{"compound": "cubic Cr3Si (trichromium silicide)", "space_group": "Fm-3m", "system": "point defect Ni_Cr (next to 4 Cr and 4 Si), 1 of 24 replaced", "method": "DFT (PBEsol)", "remark": "doubtful", "cell parameter a [angstrom]": 5.639, "mean dopant–neighbour distance over the 8 closest atoms [angstrom]": 2.470, "relative change in volume per atom [%]": 0.012}
{"compound": "orthorhombic Mg7ZnO8 (magnesium zinc oxide)", "space_group": "Cmmm", "system": "point defect Au_Mg (site 3 of 3), with 14.3% gold", "method": "r2SCAN meta-GGA", "cell parameter a [angstrom]": 6.129, "unit-cell parameter b [angstrom]": 12.25, "unit-cell edge length c [angstrom]": 4.229, "mean dopant–neighbour distance over the 6 closest atoms [angstrom]": 2.266, "relative change in volume per atom [%]": 6.687}
{"compound": "Sc3GaN4", "space_group": "C2/m", "method": "r2SCAN meta-GGA", "cell parameter a [angstrom]": 10.37, "unit-cell parameter b [angstrom]": 3.143, "unit-cell edge length c [angstrom]": 5.470, "density [g/cm3]": 4.914, "average nearest-neighbor distance [angstrom]": 2.198, "mean nearest-neighbour (NN) distance of gallium for a coordination number of 6 [angstrom]": 2.201}
{"compound": "monoclinic ScGaAl2N4 (scandium gallium aluminum nitride)", "space_group": "Pm", "system": "point defect O_N (next to 3 Al and 1 Sc), +3% in-plane biaxial strain, (010)-oriented (hexagonal parent {11-20}), doping level 1 in 16", "method": "DFT (PBEsol)", "cell parameter a [angstrom]": 5.293, "unit-cell parameter b [angstrom]": 3.164, "unit-cell edge length c [angstrom]": 5.767, "mean dopant–neighbour distance over the 4 closest atoms [angstrom]": 2.079, "relative change in volume per atom [%]": 0.181}
{"compound": "rhombohedral PbCdTe2 (lead cadmium telluride)", "space_group": "R-3m", "system": "point defect Al_Pb, with 14.3% aluminum", "method": "DFT (PBEsol)", "cell parameter a [angstrom]": 4.365, "unit-cell edge length c [angstrom]": 21.23, "mean dopant–neighbour distance over the 6 closest atoms [angstrom]": 2.896, "relative change in volume per atom [%]": -2.172}
{"compound": "trigonal GaAlN2 (gallium aluminum nitride)", "space_group": "P3m1", "system": "point defect O_N (next to 1 Al and 3 Ga), biaxial ε_∥ = +0.5% on (0001), 5.56% O", "method": "DFT (PBEsol)", "cell parameter a [angstrom]": 3.162, "unit-cell edge length c [angstrom]": 5.115, "mean dopant–neighbour distance over the 4 closest atoms [angstrom]": 1.990, "relative change in volume per atom [%]": 0.632}
{"compound": "langasite-type Ba3Zn3P2TeO14", "method": "DFT (PBE)", "cell parameter a [angstrom]": 8.626, "unit-cell edge length c [angstrom]": 5.352, "density [g/cm3]": 4.920, "average nearest-neighbor distance [angstrom]": 1.862, "mean nearest-neighbour (NN) distance of phosphorus for a coordination number of 4 [angstrom]": 1.560, "experiment": "a = 8.474, c = 5.282 Å (293 K, diffraction)"}
{"compound": "cubic barium zirconium oxide", "space_group": "Pm-3m", "method": "DFT (PBEsol)", "cell parameter a [angstrom]": 4.181, "experiment": "a = 4.193 Å (cubic perovskite)"}
{"compound": "rhombohedral VO (vanadium(II) oxide)", "space_group": "R-3m", "system": "point defect Mo_V, 1 of 16 replaced", "method": "DFT (PBE)", "cell parameter a [angstrom]": 3.198, "unit-cell edge length c [angstrom]": 6.545, "mean dopant–neighbour distance over the 6 closest atoms [angstrom]": 2.205, "relative change in volume per atom [%]": 0.526}
{"compound": "phenacite-type trigermanium tetranitride", "method": "DFT (PBEsol)", "cell parameter a [angstrom]": 8.057, "unit-cell edge length c [angstrom]": 3.085, "density [g/cm3]": 5.246, "average nearest-neighbor distance [angstrom]": 1.837, "shortest interatomic contact [angstrom]": 1.835, "experiment": "a = 8.032 Å (powder diffraction); Ge3N4 (phase not stated): density = 5.25 g/cm³ (300 K)"}
{"compound": "fcc copper", "system": "point defect Al_Cu, 1 of 27 replaced", "method": "DFT (PBEsol)", "cell parameter a [angstrom]": 3.577, "mean dopant–neighbour distance over the 12 closest atoms [angstrom]": 2.540, "relative change in volume per atom [%]": 0.760}
{"compound": "L12 ScIn3", "method": "DFT (PBEsol)", "cell parameter a [angstrom]": 4.454, "experiment": "a = 4.477 Å (Cu3Au type)"}
{"compound": "triclinic CdHgTe2 (cadmium mercury telluride)", "space_group": "P1", "method": "DFT (PBE)", "cell parameter a [angstrom]": 4.665, "unit-cell parameter b [angstrom]": 8.049, "unit-cell edge length c [angstrom]": 11.35}
{"compound": "tetragonal Ga2AlSb3 (gallium aluminum antimonide)", "space_group": "I-4m2", "system": "point defect Si_Ga, 1-in-10 doping, with -1% equibiaxial strain parallel to (001)", "method": "DFT (PBEsol)", "cell parameter a [angstrom]": 4.300, "unit-cell edge length c [angstrom]": 18.65, "mean dopant–neighbour distance over the 4 closest atoms [angstrom]": 2.621, "relative change in volume per atom [%]": 0.661}
{"compound": "monoclinic Ga5As2Sb3", "space_group": "Cm", "system": "point defect Si_Sb (site 2 of 3), 1 of 9 replaced", "method": "DFT (PBEsol)", "remark": "doubtful", "cell parameter a [angstrom]": 7.250, "unit-cell edge length c [angstrom]": 17.22, "mean dopant–neighbour distance over the 4 closest atoms [angstrom]": 2.406}
{"compound": "rhombohedral ScAl3O6 (scandium aluminum oxide)", "space_group": "R3", "system": "point defect F_O (site 1 of 2), 1 of 24 replaced", "method": "DFT (PBEsol)", "cell parameter a [angstrom]": 4.934, "unit-cell edge length c [angstrom]": 13.23, "mean dopant–neighbour distance over the 4 closest atoms [angstrom]": 2.138, "relative change in volume per atom [%]": 1.020}
{"compound": "ilmenite-type lithium metaniobate", "method": "DFT (PBE)", "cell parameter a [angstrom]": 5.245, "unit-cell edge length c [angstrom]": 14.45, "density [g/cm3]": 4.278, "average nearest-neighbor distance [angstrom]": 1.948, "shortest interatomic contact [angstrom]": 1.893, "experiment": "a = 5.212, c = 14.356 Å (powder, Powder X-ray Rietveld refinement); LiNbO3 (trigonal, R3c): density = 4.65 g/cm³"}
{"compound": "half-Heusler MgNiBi", "method": "DFT (PBE)", "cell parameter a [angstrom]": 6.276, "density [g/cm3]": 7.844, "average nearest-neighbor distance [angstrom]": 2.718, "shortest interatomic contact [angstrom]": 2.718, "experiment": "a = 6.166 Å (cubic fluorite-like)"}
{"compound": "Pb2CdS2Se", "space_group": "P-3m1", "method": "DFT (PBEsol)", "cell parameter a [angstrom]": 4.097, "unit-cell edge length c [angstrom]": 10.03, "density [g/cm3]": 7.631, "average nearest-neighbor distance [angstrom]": 2.858, "shortest interatomic contact [angstrom]": 2.752}
{"compound": "orthorhombic Mg2CdZnO4 (magnesium cadmium zinc oxide)", "space_group": "Cmmm", "system": "ε_biaxial = -2%, strain plane (110)", "method": "DFT (PBEsol)", "cell parameter a [angstrom]": 6.101, "unit-cell parameter b [angstrom]": 6.327, "unit-cell edge length c [angstrom]": 4.314}
{"compound": "orthorhombic Ta2AsP", "space_group": "Imm2", "method": "DFT (PBEsol)", "cell parameter a [angstrom]": 3.349, "unit-cell parameter b [angstrom]": 3.390, "unit-cell edge length c [angstrom]": 11.45, "density [g/cm3]": 11.96, "average nearest-neighbor distance [angstrom]": 2.535, "shortest interatomic contact [angstrom]": 2.506}
{"compound": "monoclinic InGaSSe", "space_group": "Cm", "method": "r2SCAN+D3(BJ)", "cell parameter a [angstrom]": 16.45, "unit-cell parameter b [angstrom]": 3.790, "unit-cell edge length c [angstrom]": 12.00, "density [g/cm3]": 4.815, "average nearest-neighbor distance [angstrom]": 2.444, "conventional unit-cell parameter β [deg]": 125.2}
{"compound": "monoclinic MgZn2S3 (magnesium zinc sulfide)", "space_group": "Cm", "method": "DFT-LDA", "cell parameter a [angstrom]": 6.592, "unit-cell parameter b [angstrom]": 11.43, "unit-cell edge length c [angstrom]": 6.606, "density [g/cm3]": 3.557, "average nearest-neighbor distance [angstrom]": 2.307, "conventional unit-cell parameter β [deg]": 109.4}
{"compound": "orthorhombic Ta2TiMoS8 (tantalum titanium molybdenum sulfide)", "space_group": "Pmm2", "method": "r2SCAN+D3(BJ)", "cell parameter a [angstrom]": 3.272, "unit-cell parameter b [angstrom]": 12.18, "unit-cell edge length c [angstrom]": 5.730}